InGa3NP2As (space group Pmm2), ε_biax = +3% in the (001) plane, all other strains zero | SCAN (remark: doubtful: the gap is so narrow that the bands may be crossed or inverted) | theoretical bandgap 0.06 eV
W2VS3Se3 (space group Cm) | r2SCAN+D3(BJ) | theoretical bandgap 0.00 eV
Ga4Al3As3Sb4 (space group R3m) | HSE06 hybrid DFT | theoretical bandgap 0.25 eV
Sn2Ge3S2Se3 (space group R3m), pressure: 1 GPa | HSE06 hybrid DFT | theoretical bandgap 0.25 eV
In3Al2GaP5Bi (space group Cm) | HSE06 hybrid DFT | theoretical bandgap 0.74 eV
Hf2ZrSnSe8 (space group P3m1), +1.2% [11-20]/[0001] shear strain | optB88-vdW | theoretical bandgap 0.39 eV
MgCdS2 (space group P-4m2) | DFT-LDA | theoretical bandgap 1.85 eV
LaMnSi2 (space group Cmcm) | DFT-LDA | theoretical bandgap 0.00 eV
BaCaAlAu2 (space group I-4m2), keeping the BaCaMgAu2 lattice | HSE06 hybrid DFT | theoretical bandgap 0.00 eV
PbSnTeSe (space group P21/m), +2.4% shear strain between [100] and [010] | HSE06 hybrid DFT | theoretical bandgap 0.52 eV
AlB3As4 (space group R3m), pressure: 16 GPa | HLE17 | theoretical bandgap 0.24 eV
InSnTe3 (space group P-31m) | HSE06+D3(BJ) | theoretical bandgap 0.40 eV
GaAl2N3 (space group P3m1) | HSE06 hybrid DFT | theoretical bandgap 4.27 eV [lab value: GaAl2N3 (alloy, P63mc): band gap 4.87 eV (film, optical transmittance and reflectance)]
WMoRu2 (space group P4/mmm) | SCAN | theoretical bandgap 0.00 eV
stannite-type CuMn2InSe4, (001) plane strained biaxially by -0.75% | DFT-LDA | theoretical bandgap 0.69 eV
TaFePtPd (space group I-4m2) | DFT-LDA | theoretical bandgap 0.00 eV